Formula, Space group, System, Functional, Remark, Highest optical phonon frequency at Γ [cm⁻¹], experimental value
In6ScY, P4/mmm, -, PET-MAD-S 1.6 (machine-learned potential), without LO-TO splitting, 178, -
Cd2CaK2Te4, C2/m, -, MACE-MPA-0+D3(BJ) (machine-learned potential), without LO-TO splitting, 183, -
hexagonal VB2, -, -2.4% biaxial strain in the (0001) plane, GGA-PBEsol, without LO-TO splitting, 1039, -
Lu2Mn2O3Se2, I4/mmm, -, PET-OMat-S (machine-learned potential), not the ground state; without LO-TO splitting, 595, -
Zr6FeZn5, Immm, -, SevenNet-l3i5 (machine-learned potential), without LO-TO splitting, 201, -
MoZr4N4, I4/m, -, PET-OMAD-S (machine-learned potential), without LO-TO splitting, 582, -
V5Co, Cmmm, -, PET-OMat-S (machine-learned potential), without LO-TO splitting, 306, -
Ta3Mo5, R32, -, MACE-MPA-0 (machine-learned potential), without LO-TO splitting, 174, -
Al3CuPt3, R3m, -, EAM (force field), doubtful: it relaxed to a cell whose proportions differ from the given one's by over 8%; without LO-TO splitting, 289, -
Ga10CoLa2, I4/mmm, -, MACE-MPA-0 (machine-learned potential), without LO-TO splitting, 245, -
SrLi2Se2, C2/c, -, GGA-PBEsol, without LO-TO splitting, 449, -
La2RbTlO4, P-6m2, -, GGA-PBEsol, without LO-TO splitting, 425, -
BiIn2, Fm-3m, -, r²SCAN, "doubtful: differences from other cells or methods may come from unequal k-meshes, smearings or other settings; without LO-TO splitting", 85, -
Au2Ba2AsSb, P-6m2, -, MACE-MPA-0 (machine-learned potential), without LO-TO splitting, 152, -
ZrBaGeO5, C2/c, -, MACE-MPA-0 (machine-learned potential), without LO-TO splitting, 795, -
C9H5F3MoO3, P1, -, rVV10, without LO-TO splitting, 3188, highest zone-centre phonon 3126 cm⁻¹ (ATR infrared spectroscopy)
Cu7Ni, I4/mmm, -, SG4, without LO-TO splitting, 270, -
NaZnPbSb, F-43m, -, MACE-MPA-0 (machine-learned potential), without LO-TO splitting, 127, -
Mo3S2Se4, Cm, -, PET-OMat-S+D3(BJ) (machine-learned potential), without LO-TO splitting, 421, -
ScPS2Se2, P1, -, HSE, without LO-TO splitting, 584, -
CaMgRb2F6, Fm-3m, -, PET-MAD-S 1.6 (machine-learned potential), without LO-TO splitting, 478, -
PbGe13Si2, P3m1, -, PET-OMAD-S (machine-learned potential), without LO-TO splitting, 370, -
PbSnV6, Pm-3, -, GGA-PBEsol, without LO-TO splitting, 258, -
CoSrNaH6, F-43m, -, GGA-PBEsol, without LO-TO splitting, 1854, -
C7H4Br2S, P2_1/m, -, rVV10, without LO-TO splitting, 3108, -
ZnCu2Ag, P4/mmm, -, HSE12s, without LO-TO splitting, 191, -
SnHgK2S2Te2, Fmm2, -, PET-MAD-S 1.6 (machine-learned potential), without LO-TO splitting, 315, -
VRu2O6, P-42_1m, -, SevenNet-l3i5 (machine-learned potential), without LO-TO splitting, 615, -
ZrTaCN, R-3m, -, SevenNet-0 (machine-learned potential), without LO-TO splitting, 534, -
CF4, C2/c, at 8 GPa, vdW-DF2, without LO-TO splitting, 1206, -
C6H2F2N2O, P2_12_12_1, -, rVV10, without LO-TO splitting, 3140, -
TaGeNi12Ga2, I4/mmm, -, MACE-MPA-0 (machine-learned potential), without LO-TO splitting, 258, -